1. Pd2Ni2SiGe3 (Pm): GGA-PBEsol electronic DOS in a window of about ±0.4 eV centered on the Fermi energy 0.329 states/eV per atom
2. rhombohedral dibismuth triselenide: r²SCAN+D3(BJ) V/N 29 Å3/atom; vs experiment: volume = 28.38 Å³/atom (diffraction)
3. rhombohedral ScSnSbTe4 (R3m), nanosheet, 1 layer: vdW-DF2 calculated Eg (direct) 0.660 eV
4. C16 Zr2Ni: GGA-PBE unit cell dimension a 6.503 angstrom, lattice constant c 5.234 angstrom; vs experiment: a = 6.483, c = 5.267 Å (CuAl2 (C16) type, 298 K)
5. MoWO6 (P-1): PET-OMat-S (machine-learned potential) B0 47 GPa
6. Ge2SiN4 (I-42d), neutral Ge-on-Si antisite, 28-atom cell, from the pure elements: SevenNet-l3i5 (machine-learned potential) defect formation energy 2.4 eV
7. orthorhombic GeSi5 (Imm2), Mg_Si center (next to 2 Ge and 2 Si), 1 in 25: GGA-PBE unit cell dimension a 3.907 angstrom, b 11.70 angstrom, lattice constant c 5.580 angstrom, mean distance between the dopant and its 4 nearest neighbours 2.580 angstrom, atomic volume change ΔΩ/Ω0 1.708 %
8. orthorhombic CrOBr (chromium oxide bromide) (Pmmn), neutral V_O center, 24-atom cell: rev-vdW-DF2 net spin magnetic moment per cell 24 μB, maximum atom-resolved spin moment 2.863 μB
9. tetragonal ordered Ta0.5Nb0.5Te4 (P422), (100) facet, 6.5 Å film: GGA-PBEsol electron work function 4.6 eV
10. BAl3P2As2 (P3m1), neutral As-on-Al antisite (next to 4 As), 32-atom cell, from the pure elements: GGA-PBEsol (remark: doubtful) defect formation energy 2.0 eV
11. hexagonal Ba-Al-Pb compound Ba5Al5Pb (P-6m2): r²SCAN (remark: doubtful: the k-mesh, or the interpolation on it, may be too coarse) unit cell dimension a 6.105 angstrom, lattice constant c 11.18 angstrom; vs experiment: a = 6.069, c = 11.12 Å (diffraction)
12. beta-gallium monosulfide (P63/mmc), nanosheet, 2 layers: PBE+D3(BJ) (remark: doubtful) mh* (harmonic average over directions) 4.345 m₀